{"formula": "LaPd5", "sg": "P6/mmm", "xc": "r2SCAN meta-GGA", "V/N [A^3/atom]": 18.5, "expt.": "volume = 17.97 Å³/atom (diffraction)"}
{"formula": "Al2COZr4", "sg": "P-31m, no. 162", "xc": "DFT (PBEsol)", "DOS within ~0.4 eV of EF [states/eV per atom]": 0.398, "E − E(P-3m1 ordering) [meV/atom]": -43.57}
{"formula": "NbSbTe4", "sg": "Cmmm, no. 65", "xc": "DFT (PBEsol)", "DOS within ~0.2 eV of EF [states/eV per atom]": 0.467}
{"formula": "N3Nb2Ta4", "sg": "Cm, no. 8", "case": "+2% biaxial strain in the (001) plane", "xc": "r2SCAN meta-GGA", "calculated electronic band gap [eV]": 0.00}
{"formula": "Al2BN3", "case": "two-dimensional (2D) nanosheet, -2% biaxial strain in its plane", "xc": "DFT (PBEsol)", "valence band maximum below the vacuum level [eV]": 5.39}
{"formula": "Co2Pd3Si10", "sg": "I4/mmm, no. 139", "case": "-0.8% biaxial strain in the (001) plane", "xc": "vdW-DF", "V/N [A^3/atom]": 15.7}
{"formula": "Ba2MnNiO6", "sg": "P4/mmm", "xc": "DFT (PBE)", "net magnetization [μB/atom]": 0.41}
{"formula": "MgRuSn4", "sg": "I4/mcm, no. 140", "case": "-1.2% biaxial strain in the (001) plane", "xc": "PET-OMat-S (machine-learned potential)", "total energy per atom referenced to zero strain [meV/atom]": 3.030, "mean in-plane normal stress in the tension-positive convention [GPa]": -1.816}
{"formula": "Ba3O9Sn2Ti", "sg": "P4/mmm, no. 123", "case": "-0.8% biaxial strain in the (100) plane", "xc": "PET-MAD-S 1.6+D3(BJ) (machine-learned potential)", "total energy per atom referenced to zero strain [meV/atom]": 1.874, "mean in-plane normal stress in the tension-positive convention [GPa]": -2.852}
{"formula": "Cu3Ni3Sn2", "sg": "Pmm2, no. 25", "xc": "DFT (PBE)", "lattice constant a [Å]": 4.311, "cell length b [Å]": 5.436, "cell length c [Å]": 4.678, "ρ_calc [g/cc]": 9.152, "nearest-neighbor distance averaged over all atoms [Å]": 2.614, "shortest Cu–X distance (X in the first shell) [Å]": 2.554}
{"formula": "BBe2F2O3Rb", "sg": "R32, no. 155", "xc": "DFT-LDA", "hole effective mass mh* harmonically averaged over directions [m_e]": 2.487}
{"formula": "LaY", "sg": "P-6m2", "xc": "DFT-LDA", "ρ_calc [g/cc]": 6.046, "nearest-neighbor distance averaged over all atoms [Å]": 3.522, "lattice constant a [Å]": 3.552, "cell length c [Å]": 5.726, "⟨dNN⟩ (La site, 12-fold coordination) [Å]": 3.537}
{"formula": "α-magnesium dihydride", "case": "at 4 GPa", "xc": "r2SCAN meta-GGA", "hole effective mass mh* harmonically averaged over directions [m_e]": 1.026}
{"formula": "O5VW", "sg": "Pmc2_1, no. 26", "xc": "DFT (PBEsol)", "DOS within ~0.4 eV of EF [states/eV per atom]": 0.338}
{"formula": "F2STa", "sg": "P4/mmm, no. 123", "case": "-1% biaxial strain in the (001) plane", "xc": "DFT (PBEsol)", "strain perpendicular to the (001) plane [%]": 0.112}
{"formula": "Ni3Pd", "sg": "Cmmm, no. 65", "xc": "EAM (force field)", "V/N [A^3/atom]": 12.1}
{"formula": "VOCl (vanadium oxymonochloride)", "case": "two-dimensional (2D) nanosheet, -1% biaxial strain in its plane", "xc": "r2SCAN+rVV10", "net magnetization [μB/atom]": 0.67}
{"formula": "PdNi9Al2", "sg": "P4/mmm", "xc": "DFT (PBE)", "maximum local spin moment [μ_B]": 0.380}
{"formula": "CoCuAl2", "sg": "P4/mmm", "case": "at 2.5 GPa", "xc": "SCAN", "calculated electronic band gap [eV]": 0.00}
{"formula": "Mg3Pb5S7Se", "sg": "R3m, no. 160", "case": "+1.6% biaxial strain in the (0001) plane", "xc": "PBE0", "calculated minimum vertical band gap [eV]": 1.728}
{"formula": "SSe7W4", "sg": "Pm, no. 6", "xc": "HSE06@PBE", "remark": "doubtful: the k-points may have missed a band edge, or a crossing of bands", "calculated electronic band gap [eV]": 1.27}
{"formula": "Cr4S3Se3", "sg": "R3, no. 146", "case": "-0.8% uniaxial strain along [0001]", "xc": "DFT (PBEsol)", "remark": "doubtful: the gap is so narrow that the bands may be inverted", "conduction-band effective mass [m_e]": 0.25}
{"formula": "Cl8CsRb", "sg": "Pc, no. 7", "case": "+1.5% biaxial strain in the (100) plane", "xc": "DFT (PBE)", "calculated electronic band gap [eV]": 2.49}
{"formula": "CdO2Sn", "sg": "Aem2, no. 39", "case": "on the lattice of SnGeO2", "xc": "GLLB-SC", "conduction-band effective mass [m_e]": 0.74}
{"formula": "AuBr6Cs2In", "sg": "Fm-3m, no. 225", "xc": "DFT (PBE)", "ρ_calc [g/cc]": 5.026, "nearest-neighbor distance averaged over all atoms [Å]": 3.022, "lattice constant a [Å]": 11.18, "⟨dNN⟩ (Au site, 6-fold coordination) [Å]": 2.802}
{"formula": "Cd2HgSTe2", "sg": "Imm2", "case": "+1.6% uniaxial strain along [001]", "xc": "Stillinger-Weber (force field)", "V/N [A^3/atom]": 30.8}
{"formula": "InSb (indium monoantimonide)", "sg": "Pmmn, no. 59", "case": "-2.25% uniaxial strain along [100]", "xc": "DFT (PBEsol)", "remark": "doubtful", "average vF [10⁵ m/s]": 10.22}
{"formula": "Y6InAlN8", "sg": "C2/m", "xc": "r2SCAN meta-GGA", "ΔEf [eV/atom]": -1.56}
{"formula": "GeN2OSi", "sg": "Cc, no. 9", "case": "+1% uniaxial strain along [010]", "xc": "DFT (PBEsol)", "total energy per atom referenced to zero strain [meV/atom]": 0.554, "uniaxial stress (tension positive) [GPa]": 1.641}
{"formula": "GeSi3Ti4", "sg": "Fmmm, no. 69", "xc": "MACE-MPA-0 (machine-learned potential)", "V/N [A^3/atom]": 14.9}
{"formula": "Se2Sn2Te3Zn3", "sg": "I4mm, no. 107", "case": "at 2 GPa", "xc": "DFT (PBE)", "V/N [A^3/atom]": 25.0}
{"formula": "Mo2ReS5Se", "case": "sheet, +2% uniaxial strain along a shortest lattice vector, other dimensions held", "xc": "PET-MAD-S 1.6 (machine-learned potential)", "total energy per atom referenced to zero strain [meV/atom]": 4.467, "uniaxial stress (tension positive) [N/m]": 2.272}